Computed values

Formula & Space group & Theory & Result & measured \\
\hline
Sn3GaIr2Ca2 & Cm, No. 8 & DFT-r2SCAN & K0 81 GPa & - \\
BiSn4In5 & P4/mmm, No. 123 & DFT-r2SCAN & K0 47 GPa & - \\
PbSe2O5 & P21/c, No. 14 & r²SCAN shifted to the HSE06 gap & 589 nm refractive index along an indicatrix axis inclined at 18° to a 2.04; refractive index n for 589 nm light polarised at 39° to the c axis 2.06; refractive index at 589 nm for light polarized along b 2.09 & - \\
NaCsSbCl6 & P312, No. 149 & r²SCAN+rVV10 shifted to the HSE06 gap & n(0) 1.77; high-frequency dielectric constant ε∞ 3.12; real refractive index (589 nm) 1.79; Δn (long-wavelength limit) 0.038; 589 nm birefringence 0.022; direct absorption onset at α = 1 μm⁻¹ 1.01 eV & - \\
InAg2PtSc4 & R-3m, No. 166 & DFT-r2SCAN & unscreened free-electron (Drude) plasma energy 3.91 eV; smallest principal value of unscreened ħω_p 3.41 eV; lowest plasmon energy 12.63 eV; solar absorptance of an opaque sample 46 %; light transmittance τv of a 10 nm layer 37 %; width of the hyperbolic region 0.00 eV & - \\
V4Ba12O19 & C2/m, No. 12 & r²SCAN+U & minimum vanadium–oxygen bond distance d_min 1.81 Å; minimum barium–oxygen bond distance d_min 2.57 Å & - \\
UK2RbBr6 & R3, No. 146 & r²SCAN+U & onset of opposite-spin states below the top of the valence band 2.56 eV; spin splitting between the conduction band edges 0.12 eV & - \\
ordered Ba0.5Ca0.5Ga & P4/mmm, No. 123 & DFT-r2SCAN & modulus of rigidity 21.5 GPa; Young's modulus (Y) 53.4 GPa; transverse contraction ratio 0.24; ρ_calc 4.56 g/cm^3; bulk modulus under hydrostatic loading 34.1 GPa; A^U 1.5 & - \\
Ga2Ru4MgSc & P4/mmm, No. 123 & DFT-r2SCAN & μ_0M_s 0.18 T; spin polarization at the Fermi level -37 % & - \\
BaAg2TiSe3S & P1 & r²SCAN+rVV10 & average QTAIM charge of Ag 0.30 e; average QTAIM charge of Ba 1.51 e; average QTAIM charge of Ti 1.71 e; average QTAIM charge of Se -0.93 e; average QTAIM charge of S -1.02 e & - \\
C11H12FIN4O3 & P1 & r²SCAN+rVV10 & electron band mass 2.10 m₀ & - \\
Hf4AuGeN2 & P-6m2 & DFT-r2SCAN & imaginary dielectric function ε2 (interband only) at 3 eV 10; imaginary dielectric function ε2 (interband only) at 5 eV 6.1 & - \\
Cu4Er3Ge4 & Immm, No. 71 & DFT-r2SCAN & cell volume per atom 17 Å³/atom & volume 17.19 Å³/atom (diffraction) \\
Cu4SrSb2 & R-3m, No. 166 & DFT-r2SCAN & strontium electric field gradient (Vzz) -1.50 ×10²¹ V/m²; Sr quadrupolar asymmetry parameter ηQ 0.00; unsigned quadrupole coupling constant (QCC) of Sr 11.0 MHz; highest nuclear quadrupole resonance frequency of strontium 1.84 MHz & - \\
SnTi4C2Te & P-6m2, No. 187 & DFT-r2SCAN & Re(ε) at 633 nm 2.8; dielectric loss factor ε″ at 633 nm wavelength 15 & - \\
YIrAsO & P4/nmm & DFT-r2SCAN & calculated band-gap energy (incl. SOC) 0.00 eV & - \\